crystal & symmetry & case & functional & remark & result & observed \\
\hline
InGa4AlP6 & P3m1 & neutral Al-on-P antisite (site 2 of 6), 36-atom cell & DFT-LDA & doubtful & net magnetic moment of the simulation cell (spin only) 0.238 μB; largest atomic spin magnetic moment 0.022 μB & - \\
V2CO2 & - & Fe substituting for V in a sheet, 1 in 8 & DFT (r2SCAN) & doubtful & vacuum work function 5.81 eV & - \\
tetragonal Hf1 O4 Sr2 & P4₂/ncm & neutral Hf on the Sr site, supercell of 28 atoms & DFT (PBEsol) & - & average outward movement of the atoms coordinating the defect site -0.272 angstrom; greatest distance moved by any host atom 1.245 angstrom & - \\
rock salt calcium monoselenide & - & Pb at the Ca position, substitution level 1/16 & SevenNet-l3i5 (machine-learned potential) & - & ΔE_sub 3.08 eV & - \\
rhombohedral Bi1 Sb1 Sn1 Te4 & R3m & nanosheet, 1L & DFT (PBE) & doubtful: it includes the strain energy of another functional's geometry & E_f -0.21 eV atom⁻¹ & - \\
tetragonal barium tritelluride (BaTe₃) & P4̄2₁m & (100)-oriented surface, film 7.9 angstroms in thickness & DFT (PBEsol) & - & mean NN distance 3.101 angstrom; film thickness measured between the outermost atomic centers 7.150 angstrom; shortest nearest-neighbor distance 2.947 angstrom & - \\
Ga5AlSb6 & Cm & - & DFT (r2SCAN) & doubtful: the gap is so narrow that the bands may be inverted & hole effective mass mh* harmonically averaged over directions 0.046 m_e & - \\
alpha-trisilicon tetranitride & P31c & - & PBE+D3(BJ) & - & calculated largest eigenvalue gap in the neighborhood of the Fermi level 4.828 eV; calculated HOMO-LUMO gap 4.828 eV & optical gap 5.6 eV (powder, diffuse reflectance edge) \\
rhombohedral C4 Pb1 Si4 Sn1 & R3m & - & rev-vdW-DF2 & - & unit-cell edge length a 3.128 angstrom; unit-cell parameter c 50.23 angstrom; ρ 5.692 g/cc; mean NN distance 2.031 angstrom; average interlayer spacing 16.74 angstrom & - \\
monoclinic Ge1 Ni1 Pd1 Si1 & P2₁/m & (010)-oriented surface, film 5.1 angstroms in thickness & DFT-LDA & - & calculated E_gap 0.00 eV & - \\
tetragonal Se8 Ta1 V1 & P422 & - & SevenNet-l3i5 (machine-learned potential) & - & V/N 22.9 Å³ per atom & - \\
tetragonal Cd1 Te3 Zn2 & I4̄m2 & (100)-oriented surface, film 11.0 angstroms in thickness & DFT (PBE) & doubtful: it includes the strain energy of another functional's geometry & γ_surf 0.22 J/m² & - \\
trigonal Nb1 S3 Te1 W1 & P3m1 & neutral S vacancy defect (site 3 of 3), relative to the pure elements, supercell of 24 atoms & rev-vdW-DF2 & doubtful: it includes the strain energy of another functional's geometry & formation energy 3.86 eV & - \\
orthorhombic Mo1 Si6 W2 & Fmmm & - & DFT (PBEsol) & - & K0 231 GPa & - \\
trigonal S1 Te1 W1 & P3̄m1 & nanosheet, 1L & HSE06@PBE & - & calculated direct gap Eg,dir 2.279 eV & - \\
orthorhombic Hf1 N2 Sn1 & Ima2 & - & DFT-LDA & - & calculated E_gap 1.44 eV & - \\